Computed values

At the WC level, wurtzite GaN [P63mc] (+1.2% uniaxial strain along [1-100]) shows a calculated Eg (direct) of 1.876 eV. As measured, unstrained GaN (hexagonal, P63mc) has a band gap of 3.44 eV (298 K).
At the r²SCAN level, Ba₂TaSnO₆ [P4/mmm, no. 123] (remark: without LO-TO splitting) shows a highest-frequency Γ mode without LO–TO splitting of 635 cm^-1.
According to PET-MAD-S 1.6 (machine-learned potential), Mg₄ScAg [P4/mmm, no. 123] has a second-order elastic constant C44 of 52.94 GPa, a Poisson's ratio from the Hill-averaged bulk and shear moduli of 0.286, a polycrystalline longitudinal sound velocity of 4.972 km s⁻¹, a transverse sound velocity vt of the polycrystalline aggregate of 2.723 km s⁻¹ and a Debye temperature from elastic wave velocities of 326.3 K.
At the HSE06 level, BaCa₅Si₂O₂ [Imm2, no. 44] (remark: doubtful: it includes the strain energy of another functional's geometry) shows a ΔE_mix vs. Imma Ca₃SiO and Imma Ba₃SiO of 62.09 meV per atom.
According to HSE06+D3, B₂BrI₅ [Pm, no. 6] (under an applied pressure of 4 GPa) has a calculated Eg (direct) of 3.126 eV.
At the r²SCAN level, FeSi [Pm-3m, no. 221] (ε_biax = -1% in the (111) plane) (remark: without LO-TO splitting) shows a highest-frequency Γ mode without LO–TO splitting of 362 cm^-1. Measurements on unstrained FeSi (cubic B20, P213) find a highest zone-centre phonon of 454 cm⁻¹ (single crystal, 4 K, far-infrared reflectivity).
At the PET-OMat-S (machine-learned potential) level, Cu₂HgPbS₄ [I-42m, no. 121] shows a lowest zone-center optical phonon frequency (negative if imaginary) of 48.52 cm^-1.
According to HSE06, AgInCl₄ [I-4, no. 82] (under an applied pressure of 6 GPa) (remark: doubtful: it relaxed to a cell whose proportions differ from the given one's by over 8%) has a cell volume per atom of 23.5 Å^3/atom.
At the r2SCANh+SOC level, MgCd3S3Se [Pm] shows a calculated band-gap energy of 2.29 eV.
According to LAK, BeCu2 [I4/mmm] (on the lattice of BeAu2) has an electronic density of states near the Fermi level (within about 0.2 eV) of 0.360 states/eV per atom and a mean magnitude of the group velocity on the Fermi surface of 7.891 10⁵ m/s.
According to DSH, oxide argyrodite Li₆PO₅Br (lattice fixed to that of Li₆PO₅Cl) has a calculated band-gap energy of 9.28 eV.
At the HSE06 level, Ba4Te3O [Pm-3m] shows an average electron effective mass of 0.38 m₀.